Calculated properties

Boltzmann equation in r2SCAN gives tetragonal CdO5Zn4 (space group I-4m2) a κL anisotropy (max/min) at 300 K from the r²SCAN phonon BTE of 2.34, a lattice thermal conductivity along the least conductive direction at 300 K (BTE, r2SCAN) of 8.03 W/m-K, a mean phonon Γ/ω (r2SCAN, 300 K) of 0.9 % and an average lattice thermal conductivity at 300 K from the Boltzmann transport equation with r2SCAN of 15.20 W/m-K.
r2SCANh predicts that rhombohedral barium nitride hydride (Ba2NH) (space group R-3m) has a calculated smallest direct band-gap energy Eg,dir of 2.21 eV, a calculated Eg (with SOC) of 1.94 eV, a density of 5.01 g cm⁻³ and an energy relative to competing phases of 10 meV per atom.
r²SCAN predicts that the (010) surface of Ag2MgSiSeS3 (space group Cm) has a surface energy σ of 0.52 J m-2.
r²SCAN gives orthorhombic pentamagnesium digallide (Mg5Ga2) (space group Ibam) (wavelength: 633, thickness: 10) a lowest plasma energy ħω_p over all polarisations of 5.01 eV, a plasma frequency anisotropy ωp,mid/ωp,max along the principal axes of 0.96, a reflectivity at 633 nm of 75 %, a −ε1/ε2 at 633 nm of 0.55, a CIE 1976 lightness (L*) of 90 and a CIELAB a* of 1.
rev-vdW-DF2 gives tetragonal Ge2Os2Th (space group I4/mmm) a heat of formation of -0.42 eV per atom.
a model fitted to full electron-phonon transport (PBEsol, on bands fitted to HSE06's, with spin-orbit coupling) predicts that tetragonal Al3CuSb2Te2 (space group P-4m2) has a p-type PF_max (averaged over directions, model fitted to full electron-phonon matrix elements) of 23 μW/(cm K²).
HSE predicts that orthorhombic K2O7Sn3 (space group Pnma) has a calculated smallest direct band-gap energy Eg,dir of 3.58 eV.
r²SCAN gives cubic CoOs3 (space group Pm-3m) a heat of formation of 0.25 eV per atom.
r²SCAN predicts that wurtzite zinc selenide has a volume per atom of 22.8 Å³/atom. Experiment gives it a volume of 22.39 Å³/atom (diffraction).
r²SCAN gives an antiperovskite Co3NZn(1 1 1) slab a surface energy σ of 1.83 J m-2.
r²SCAN gives Ba2ScAs2 (space group Ibam) a total magnetic moment per atom of 0.00 μB per atom.
HSE predicts that perite (BiClO2Pb) has a calculated smallest direct band-gap energy Eg,dir of 3.09 eV. When BiClO2Pb (Cmcm) is measured, the optical gap is 2.45 eV (at an unstated temperature, by diffuse reflectance, on a powder).
r²SCAN predicts that rhombohedral IrKSe2 (space group R-3m) has a bulk modulus B0 of 63 GPa.
r²SCAN gives Fe3InGe2 (space group P6/mmm) a maximum on-site magnetic moment of 2.34 μ_B, a volume magnetization μ0M of 0.00 T, an absolute DOS spin polarization at EF of 0.00 % and an E(lowest non-FM order) − E(FM) of -42 meV per magnetic atom.
PET-MAD, anharmonic (SCPH), static frequency at 300 K, on a structure that the potential relaxed and DFT didn't gives Sc4Mg3Cu (space group P4/mmm) (temperature: 300) a static frequency of the lowest-lying zone-centre optic mode at 300 K by SCPH with a machine-learning interatomic potential of 67 cm-1.
HSE06+D3 gives chalcopyrite Ga2AsP (space group I-42d) a calculated band gap Eg of 2.05 eV. In the lab, GaP0.5As0.5 (alloy, F-43m) shows a band gap of 2.05 eV.
phonons alone in PBEsol, at 300 K gives Pd (space group Fm-3m) an electron λ_mfp(300 K) of 7.7 nm.
r²SCAN gives pyrochlore Y2Ge2O7 (space group Fd-3m) a calculated smallest direct band-gap energy Eg,dir of 4.29 eV.
r²SCAN gives monoclinic Cu2GeS2Te2Zn (space group C2) (remark: without LO-TO splitting) a highest-frequency Γ mode without LO–TO splitting of 328 cm-1.
r²SCAN predicts that tetragonal Fe4GeRh (space group P4/mmm) (remark: the magnetic order is undecided) has a maximum on-site magnetic moment of 3.13 μ_B, a volume magnetization μ0M of 0.00 T, an absolute DOS spin polarization at EF of 0.00 % and an E(lowest non-FM order) − E(FM) of -1 meV per magnetic atom.
AMSET without the carriers' screening of phonons (r2SCAN's bands fitted to HSE06's, with spin-orbit coupling) predicts that In2Se3 (space group Cc) has a μh (AMSET, 600 K) of 6 cm²/(V s), a p-type PF_max (AMSET, 600 K) of 3.3 μW/(cm K²), a S (AMSET, p = 10¹⁹ cm⁻³, T = 600 K) of 390 μV K⁻¹, a figure of merit zT at 600 K and optimal hole doping, using an assumed value of κl of 0.18, an AMSET hole mobility along the second-best axis at 600 K of 3 cm²/(V s) and a polar optical phonon scattering rate of holes in the pure crystal at 600 K of 275.3 per ps.
r²SCAN predicts that monoclinic CaZnSiO4·H2O (space group Cc) has a volume per atom of 10.7 Å³/atom. In the lab, CaZnSiO4·H2O (Cc) shows a volume of 10.56 Å³/atom (diffraction).
r²SCAN predicts that hexagonal BFe4Tb (space group P6/mmm) (remark: 4f moments left out) has a total magnetic moment per atom of 1.40 μB per atom.
Boltzmann equation in r2SCAN, with Sr's mass set to 300 gives SrPd3O6 (space group Cmmm) (temperature: 300, mass of: Sr, mass: 300.0) (remark: without scattering by electrons) an average lattice thermal conductivity at 300 K (BTE, r2SCAN) with the atomic mass of one element changed of 29.57 W/m-K, a phonon thermal conductivity κph in the highest-κ direction at 300 K, from the Boltzmann equation with r2SCAN and a modified mass for one element of 36.91 W/m-K, a κ_lat along the lowest-conductivity axis (T = 300 K, BTE, r²SCAN, mass of one atomic species changed) of 25.13 W/m-K, a κL,max/κL,min at 300 K (r²SCAN, BTE, mass of one element modified) of 1.47, an orientationally averaged lattice thermal conductivity κl at 300 K with monoisotopic elements and mass substitution on one species (Peierls–Boltzmann equation, r2SCAN) of 31.24 W/m-K and an a-axis lattice thermal conductivity κ_lat at 300 K with mass substitution on one element (r2SCAN, phonon BTE) of 26.68 W/m-K.